Calculated properties

When SrGaNbO₅ in C2/c is calculated with DFT-HSE06, the volume is 13.7 Å³ per atom.
We ran DFT-PBEsol on Hf₆CoPd₂ in Amm2 and found that its volume is 18.5 Å³ per atom.
We ran PET-OMat-S (machine-learned potential) on Nb₂W₃Mo₄ in P-3m1 and found that its volume is 16.4 Å³ per atom.
We ran DFT-r2SCAN on Y₃RhAl₃Ge₂ in P-62m and found that its volume is 19.7 Å³ per atom.
We ran DFT-PBEsol on VMoCu₁₀ in C2/m and found that its volume is 12.1 Å³ per atom.
When Cd₄HgSTe₄ in R3m is calculated with PET-OMAD-S (machine-learned potential), the volume is 32.3 Å³ per atom.
When Er2O2Se in P-3m1 is calculated with DFT-PBEsol, the volume is 16.5 Å³ per atom. Experiment gives Er2O2Se (P-3m1) a volume of 16.79 Å³/atom (diffraction).
We ran DFT-r2SCAN on Ti₈Cd₃Cu in C2/m and found that its volume is 17.5 Å³ per atom.
When Cd₃ZnS₂Se₂ in Amm2 is calculated with DFT-PBEsol, the volume is 21.2 Å³ per atom.
We ran DFT-PBEsol on TiNi in Cmcm and found that its volume is 13.1 Å³ per atom. Experiment gives TiNi (P21/m) a volume of 13.69 Å³/atom (diffraction).
When Ag₂ZnTiSe₄ in C2 is calculated with DFT-r2SCAN, the volume is 25.0 Å³ per atom.
When Sr₃Al₂O₆ in I4/mmm is calculated with MACE-MPA-0 (machine-learned potential), the volume is 13.2 Å³ per atom.